DFT results

DFT-PBEsol predicts that orthorhombic Co5Pd2 (space group Immm, no. 71) (ferromagnetically ordered) has a lattice constant a of 2.575 Å, a lattice constant b of 3.475 Å, a lattice constant c of 18.35 Å, a density of 10.26 g/cm³ and a mean distance to the nearest neighbour of 2.438 Å.

DFT-HSE06 gives In2GaAlN4 (space group Imm2) (-1% biaxial strain in the (001) plane) a lattice constant a of 3.372 Å, a lattice constant b of 9.148 Å, a lattice constant c of 6.812 Å, a density of 6.043 g/cm³, a mean distance to the nearest neighbour of 1.962 Å and a shortest distance from Al to its first shell of neighbours of 1.919 Å.

r²SCAN+D3(BJ) predicts that rhombohedral Cu2MoCl6 (space group R-3, no. 148) (+0.75% biaxial strain parallel to (0001)) has a lattice constant a of 6.249 Å, a lattice constant c of 17.32 Å, a density of 3.705 g/cm³, a mean distance to the nearest neighbour of 2.237 Å, a shortest distance from Cl to its first shell of neighbours of 2.215 Å and a longest distance from Cl to its first shell of neighbours of 2.412 Å.

DFT-HSE06 predicts that cubic Cs2KSbF6 (space group Fm-3m, no. 225) has a lattice constant a of 9.571 Å, a density of 4.096 g/cm³ and a mean distance to the nearest neighbour of 2.472 Å.

r²SCAN+rVV10 gives monoclinic Sn5PbSe8 (space group C2/m, no. 12) a lattice constant a of 26.27 Å, a lattice constant b of 4.046 Å, a lattice constant c of 7.035 Å, a density of 6.385 g/cm³, a mean distance to the nearest neighbour of 2.818 Å and a β of the conventional cell of 94.81 °.

DFT-PBEsol gives orthorhombic Mn3FeCo2Ni6 (space group Pmm2, no. 25) (-2% biaxial strain parallel to (001)) a lattice constant a of 3.473 Å, a lattice constant b of 4.805 Å, a lattice constant c of 7.489 Å, a density of 9.176 g/cm³, a mean distance to the nearest neighbour of 2.400 Å and a shortest distance from Co to its first shell of neighbours of 2.403 Å.

r²SCAN+D3(BJ) gives 3R-TaSe2 (at 4 GPa) a lattice constant a of 3.401 Å, a lattice constant c of 18.41 Å, a density of 9.152 g/cm³, a mean distance to the nearest neighbour of 2.571 Å, a shortest distance from Ta to its first shell of neighbours of 2.570 Å and a longest distance from Ta to its first shell of neighbours of 2.575 Å. Experimentally, TaSe2 (3R, R3m) at ambient pressure has a = 3.428 Å and a density of 8.6 g/cm³.

DFT-PBEsol gives cubic CrPt6Cu (space group Fm-3m, no. 225) a lattice constant a of 7.694 Å, a density of 18.76 g/cm³, a mean distance to the nearest neighbour of 2.720 Å, a shortest distance from Cr to its first shell of neighbours of 2.720 Å and a longest distance from Cr to its first shell of neighbours of 2.720 Å.

DFT-r2SCAN gives tetragonal Ti6MnCo (space group I4/mmm, no. 139) a lattice constant a of 4.214 Å, a lattice constant c of 13.54 Å, a density of 5.540 g/cm³, a mean distance to the nearest neighbour of 2.630 Å, a shortest distance from Mn to its first shell of neighbours of 2.565 Å and a longest distance from Mn to its first shell of neighbours of 2.565 Å.

DFT-r2SCAN gives rhombohedral Bi2RuAlO6 (space group R-3, no. 148) (+0.5% biaxial strain parallel to (0001)) a lattice constant a of 5.639 Å, a lattice constant c of 12.80 Å, a density of 9.071 g/cm³, a mean distance to the nearest neighbour of 2.027 Å, a shortest distance from Bi to its first shell of neighbours of 2.390 Å and a longest distance from Bi to its first shell of neighbours of 2.408 Å.

r²SCAN+D3(BJ) gives orthorhombic C6H6O7 (space group P2_12_12_1, no. 19) (at 1.5 GPa) a lattice constant a of 6.111 Å, a lattice constant b of 8.166 Å, a lattice constant c of 13.13 Å, a density of 1.927 g/cm³, a mean distance to the nearest neighbour of 1.129 Å and a shortest distance from O to its first shell of neighbours of 0.986 Å. As measured, C6H6O7 (P212121) has a = 6.266, b = 8.659, c = 13.504 Å (292 K, diffraction, on the paper's own axes).

DFT-r2SCAN predicts that Ca2Ir2Al (space group Immm) has a lattice constant a of 3.962 Å, a lattice constant b of 5.702 Å, a lattice constant c of 9.072 Å, a density of 7.966 g/cm³, a mean distance to the nearest neighbour of 2.712 Å and a shortest distance from Ir to its first shell of neighbours of 2.514 Å.

r²SCAN+D3(BJ) gives C10H4Br2N4S4 (space group P21/c) (at 4 GPa) a lattice constant a of 10.75 Å, a lattice constant b of 6.112 Å, a lattice constant c of 9.839 Å, a density of 2.578 g/cm³, a mean distance to the nearest neighbour of 1.343 Å and a shortest distance from S to its first shell of neighbours of 1.547 Å. Experiment gives C10H4Br2N4S4 (P21/c) a = 11.234, b = 6.05, c = 11.38 Å (single crystal, 296 K, single-crystal X-ray diffraction, on the paper's own axes).

DFT-r2SCAN predicts that hexagonal PdPtGe (space group P6_3mc, no. 186) (-2.4% biaxial strain parallel to (0001)) has a lattice constant a of 3.993 Å, a lattice constant c of 6.904 Å, a density of 13.03 g/cm³, a mean distance to the nearest neighbour of 2.478 Å, a shortest distance from Pt to its first shell of neighbours of 2.464 Å and a longest distance from Pt to its first shell of neighbours of 2.955 Å.

HSE06+D3 predicts that tetragonal CoSi4O10 (space group P4/ncc, no. 130) has a lattice constant a of 7.218 Å, a lattice constant c of 15.31 Å, a density of 2.758 g/cm³ and a mean distance to the nearest neighbour of 1.620 Å.

DFT-PBEsol gives orthorhombic ordered Rb2K4Sb0.5As0.5Bi (space group Imm2, no. 44) (at 1 GPa) a lattice constant a of 6.056 Å, a lattice constant b of 20.64 Å, a lattice constant c of 10.48 Å, a density of 3.218 g/cm³, a mean distance to the nearest neighbour of 3.405 Å and a shortest distance from As to its first shell of neighbours of 3.281 Å.